DFT results

mBJ predicts that trigonal Mg₃As₂ has a theoretical smallest valence-to-conduction band gap at the same k-point of 1.849 eV. Experimentally, Mg3As2 (cubic, Ia-3) has a band gap of 2.6 eV. PBE gives LaYSc2O6 in Fm-3m (on the lattice of LaYAl2O6) a theoretical smallest valence-to-conduction band gap at the same k-point of 2.337 eV. PBE0 gives high-temperature clinoenstatite (MgSiO3) in C2/c (-3% biaxial strain in the (001) plane) a theoretical smallest valence-to-conduction band gap at the same k-point of 7.580 eV. As measured, unstrained MgSiO3 (enstatite, Pbca) has a band gap of 8.8 eV (300 K, normal-incidence specular reflectance). PBE0 predicts that Sn2OF2 in C2/m has a theoretical smallest valence-to-conduction band gap at the same k-point of 4.157 eV. PW91 predicts that GaAgO2 in P63/mmc (on the lattice of ScAgO2) has a theoretical smallest valence-to-conduction band gap at the same k-point of 1.292 eV. In the lab, unstrained GaAgO2 (Pna21) shows a band gap of 2.2 eV (powder). r2SCAN predicts that orthorhombic Sb₂Se₃ in Pnma (+2% (100) biaxial strain) has a theoretical smallest valence-to-conduction band gap at the same k-point of 1.155 eV. Experimentally, unstrained Sb2Se3 (orthorhombic, Pnma) has a smallest direct gap of 1.17 eV (298 K). LAK predicts that GaSc₅N₆ in Amm2 has a theoretical smallest valence-to-conduction band gap at the same k-point of 2.211 eV. HSE06@PBE gives LaYAl₂O₆ in P4/mmm a theoretical smallest valence-to-conduction band gap at the same k-point of 5.343 eV. GW (G₀W₀@PBE) predicts that LuScO₃ in P3m1 (remark: doubtful) has a theoretical smallest valence-to-conduction band gap at the same k-point of 4.497 eV. GLLB-SC predicts that In₂SiGeO₇ in Cm (-0.8% strain applied along the [001] axis) has a theoretical smallest valence-to-conduction band gap at the same k-point of 5.005 eV. PBE gives BaPbTi₂O₆ in Amm2 (in the BaPbSn₂O₆ lattice) a theoretical smallest valence-to-conduction band gap at the same k-point of 2.787 eV. HSE06@PBE predicts that a sheet of Bi₅SbSeTe₈ has a theoretical smallest valence-to-conduction band gap at the same k-point of 1.450 eV.